{"compound": "Ba2SrTi3O9", "space_group": "Pm", "system": "-1.2% biaxial strain in the (001) plane", "method": "PBEsol", "atomic volume [A^3/atom]": 12.4}
{"compound": "KH2PO3S", "space_group": "Cm", "system": "(100) in-plane biaxial strain of +2%", "method": "PBEsol", "atomic volume [A^3/atom]": 14.4, "measured": "unstrained KH2PO3S (Cm): volume 14.40 Å³/atom (293 K, diffraction)"}